MgAl2SiN4 (Pc) was studied in r²SCAN+rVV10, where its volume equals 10.5 Å³ per atom.

RbAuSn15Te15 (P1) was studied in r2SCAN, where its bulk modulus equals 23 GPa.

P on Ge's site in HfGeO4 (I41/amd) was studied in the study of a defect in HSE06 (on r²SCAN's structures), where its P's donor level below the conduction-band bottom, by HSE06 equals 0.80 eV, its defect's acceptor level by HSE06, above the valence-band top equals 5.45 eV and its defect's deepest level by HSE06, from the nearer band edge equals 0.80 eV.

Within r2SCAN, the (10-11) surface of Ni15OsIr2Zn2 (R-3m) is found to have a surface energy of 2.27 J/m².

Within r²SCAN+U+rVV10, Ni₂GeRe₂TeO₁₄ (P3̄1c) is found to have a shear modulus of 41 GPa and a Young's modulus of 102 GPa.

TiZn₁₆Sn₇Si₈As₃₂ (P4̄) was studied in r²SCANh, where its calculated band gap with spin-orbit coupling equals 1.46 eV, its density equals 5.11 g/cm³ and its energy above competing phases equals 21 meV/atom.

BeSiB₂N₄ (Pmn2₁) was studied in r2SCAN, where its density equals 3.38 g/cm³, its energy above competing phases equals 156 meV/atom and its cohesive energy equals 6.23 eV/atom.

Within r2SCAN, LiScTiO₄ (P4₁22) is found to have an electronic permittivity by r2SCAN of 4.18.

CsLaNb₂O₇ (Pmc2₁) was studied in HSE06, where its calculated band gap equals 3.67 eV.

MgZn5Ti12O30 (P1) was studied in HSE06, where its calculated band gap equals 4.32 eV.

CsPd₂As₂ (C2/m) was studied in r2SCAN, where its formation energy equals -0.57 eV per atom.

Within r²SCAN+rVV10, MgZr4Pt4Au2Pb4Sn (I-4) is found to have a net magnetic moment of 0.00 μB per atom.

Within HSE06, Ni₃O₄ (Cmmm) is found to have a volume of 9.9 Å³ per atom.

Cs3LiAg2TeS2 (Cmcm) was studied in HSE06+D3, where its formation energy equals -0.95 eV per atom.

Within HSE06, ThHf₂O₆ (C2/m) is found to have a formation energy of -3.72 eV per atom.

Within PBEsol, Ni₃PtN(310) (Pm3̄m) (non-spin-polarized) is found to have a surface energy of 2.07 J/m².

Hf₂NbWC₄ (R3̄m) was studied in r2SCAN, where its formation energy equals -0.73 eV per atom.

Within r2SCAN, Ti₂MoC₃ (P6₃/mmc) is found to have a net magnetic moment of 0.00 μB per atom.

Within r²SCANh, Ag₃PbZn₂O₆ (C2/m) is found to have a volume of 13.4 Å³ per atom.

Within r²SCAN+rVV10, CsCu4As2 (R-3m) is found to have a bulk modulus of 65 GPa.

Within r2SCAN, TiNbC₂ (R3̄m) is found to have a bulk modulus of 287 GPa.

Within r²SCAN+rVV10, Ba₃Zr₂S₇ (P2₁/m) is found to have a volume of 26.4 Å³ per atom. When Ba3Zr2S7 (I4/mmm) is measured, the volume is 26.55 Å³/atom (295 K, diffraction).

The (001) surface of Pd4Pt5Bi (I4/mmm) was studied in r²SCAN+rVV10, where its surface energy equals 1.49 J/m².

Rb4Sr2ZrNbO7N (Pc) was studied in DD-RSH-CAM with spin-orbit coupling, where its calculated band gap equals 5.50 eV.